First-principles data

1. Cu2O [Pn-3m]: GGA-PBE (remark: doubtful) E_f -0.4 eV/atom [measured: formation enthalpy -168.6 kJ/mol (cuprite, 298 K)]
2. ZnSe (zinc selenide) [P4/nmm, tetragonal], (001)-plane biaxial strain: +3%: r2SCAN+D3(BJ) cell volume per atom 22 A^3/atom [measured: unstrained ZnSe (F-43m): volume 22.76 Å³/atom (diffraction)]
3. tetragonal PTO: GGA-PBEsol E_f -2.4 eV/atom [measured: formation enthalpy -1198.7 kJ/mol (macedonite, 298.15 K)]
4. Co8Sb3As [P4mm], spins ferromagnetic: LDA density of states within about 0.4 eV of the Fermi energy 1.426 states/eV per atom, spin polarisation near the Fermi level -34.98 %, largest atomic spin magnetic moment 0.997 μB
5. Mg3CdTe4 [P-43m, cubic]: PET-MAD-S 1.6 (machine-learned potential) cell volume per atom 34 A^3/atom
6. MgTa2O6 [P42/mnm]: RPBE (remark: doubtful: it includes the strain energy of another functional's geometry) E_f -2.7 eV/atom
7. chalcopyrite CuTlSe2: LDA cell volume per atom 24 A^3/atom [measured: volume 24.81 Å³/atom (diffraction)]
8. beta-silicon nitride [P6_3/m, hexagonal]: GGA-PBE theoretical energy band gap 4.3 eV [measured: Si3N4 (amorphous): band gap 5.0 eV (approximate value)]
9. NiAs-type SnCu [P6_3/mmc, hexagonal]: r²SCAN E_f 0.0 eV/atom
10. SnF2 [P41212], +2% biaxial strain in the (110) plane, other dimensions held: GGA-PBE energy difference ΔE with respect to the unstrained lattice 0.967 meV/atom, mean in-plane stress (negative in compression) 0.358 GPa
11. InGaO3 [R32, rhombohedral], (0001)-plane biaxial strain: -2.4%: GGA-PBE a 5.216 Å, cell parameter along the c axis 14.43 Å, theoretical density 6.812 g/cc, average nearest-neighbor distance 2.037 Å, shortest O–neighbor distance in the first coordination shell 1.982 Å, distance from oxygen to the furthest atom in its first coordination sphere 2.091 Å
12. CrSSe [P3m1, trigonal]: SCAN net magnetization 0.8 μ_B/atom
13. cubic hafnia [Fm-3m, cubic]: LDA (remark: doubtful: it includes the strain energy of another functional's geometry) E_f -3.8 eV/atom [measured: HfO2 (monoclinic, P21/c): formation enthalpy -1144.7 kJ/mol (298 K)]
14. ZrTiO4 (zirconium titanate) [Pmn2_1, orthorhombic], (001)-plane biaxial strain: -1%: GGA-PBE cell volume per atom 12 A^3/atom
15. Zn2STe [P-4m2, tetragonal], under biaxial strain of -3% in the (001) plane, other dimensions fixed: HSE06@PBE theoretical smallest direct gap 1.794 eV
16. WMoO4 [Cm, monoclinic], 1.5 GPa: r²SCAN hole effective mass m_h* harmonically averaged over directions 0.461 m0
17. Na2ZrMoO6 [R3, rhombohedral]: PET-MAD-S 1.6+D3(BJ) (machine-learned potential) bulk modulus 125 GPa
18. Ba2ZrHfO6 [P4/mmm, tetragonal]: GGA-PBE (remark: doubtful: it includes the strain energy of another functional's geometry) E_f -3.4 eV/atom
19. Ag3In [P-3m1], -1.2% biaxial strain in the (0001) plane: LAK (remark: doubtful) average v_F 12.23 10⁵ m/s
20. WS2 (tungsten disulfide) [P6_3/mmc, hexagonal], (0001)-plane biaxial strain: -0.5%: PBE+D3(BJ) lowest zone-center optical phonon frequency (negative if imaginary) 30.52 cm-1, ε_∞ (isotropic average) 11.57 [measured: unstrained WS2 (3R, R3m): electronic permittivity 19 (in the basal plane, 298 K, derived from reflectance at 0.83 um)]
21. Ta2RuN3 [P-6, hexagonal]: LDA cell volume per atom 11 A^3/atom
22. Zr2Ag [I4/mmm]: GGA-PBE (remark: doubtful: it includes the strain energy of another functional's geometry) E_f -0.1 eV/atom
23. cubic BaTiO3 [Pm-3m], +1.2% biaxial strain in the (111) plane: GGA-PBEsol theoretical energy band gap 1.6 eV [measured: unstrained BaTiO3 (Pm-3m): band gap 3.41 eV (thermal gap from high-temperature equilibrium conductivity (above 600 C), conductivity minimum vs PO2)]
24. Ru2P (diruthenium phosphide) [P-62m, hexagonal]: WC (remark: doubtful: it includes the strain energy of another functional's geometry) E_f -0.4 eV/atom